Simulation summary

formula, symmetry, system, theory, remark, result, expt.
cubic lanthanum trihydride, -, "uniaxial [110] strain of +1%, laterally clamped", MACE-MPA-0 (machine-learned potential), without LO-TO splitting, top zone-centre optical mode 960 1/cm, -
TiNbC2, P4/mmm, P = 4.5 GPa, GGA-PBE, -, atomic volume 10.6 Å3/atom, -
NbMnCoAl, F-43m, "-1.5% (001) biaxial strain, out-of-plane dimension fixed", GGA-PBEsol, -, softest optical mode frequency at q = 0 (negative if unstable) 230.7 1/cm, -
K2MgZnH6, Fm-3m, -, PET-OMat-S (machine-learned potential), -, Voigt–Reuss–Hill shear modulus 30.28 GPa; polycrystalline Young's modulus (Hill) 72.01 GPa; elastic stiffness constant C11 63.50 GPa; elastic stiffness constant C12 26.16 GPa; elastic stiffness constant C44 41.87 GPa, -
CSi3, P3m1, "+2.4% uniaxial strain along [0001], other dimensions held", GGA-PBEsol, doubtful, energy difference ΔE with respect to the unstrained lattice 7.576 meV atom⁻¹, -
trinickel tetrasulfide (Ni3S4), Fd-3m, -, GGA-PBE, -, atomic volume 15.1 Å3/atom, volume 15.10 Å³/atom (diffraction)
NbMoSn2S8, Pmm2, +2.25% equibiaxial strain in (010), optB88-vdW, -, density of states within about 0.4 eV of the Fermi energy 0.444 states/eV per atom, -
La2GaAlO6, R-3, -, WC, doubtful, directionally averaged hole effective mass (harmonic mean) 1.637 m_e, -
LiVNBr, P-6m2, -, PBE+D3(BJ), -, net magnetization 0.10 μ_B/atom, -
Cr3Fe3Ni2C2, P-4m2, -, PET-OMat-S (machine-learned potential), -, atomic volume 10.6 Å3/atom, -
ZnI2O6, P21, +1.5% equibiaxial strain in (001), AM05, doubtful: it relaxed to a cell whose proportions differ from the given one's by over 8%, calculated lowest direct bandgap 2.173 eV, -
TiGeO4, Cmmm, -1.6% biaxial strain in the (001) plane, GGA-PBE, doubtful, ⟨ε∞⟩ 6.009; static refractive index n(0) averaged over directions 2.451, -
RbGe2AsBr2, P-6m2, -, GGA-PBEsol, -, atomic volume 27.2 Å3/atom, -
Mg2HfSnO6, Fm-3m, at 4.5 GPa, GGA-PBE, -, calculated band gap Eg 0.99 eV, -
ZrRe2O8, -, sheet, GGA-PBEsol, -, E_vac − EF 5.25 eV, -
germanium selenide (GeSe), -, "2D sheet, +1% in-plane biaxial strain", PET-OMAD-S (machine-learned potential), -, softest optical mode frequency at q = 0 (negative if unstable) 73.53 1/cm, -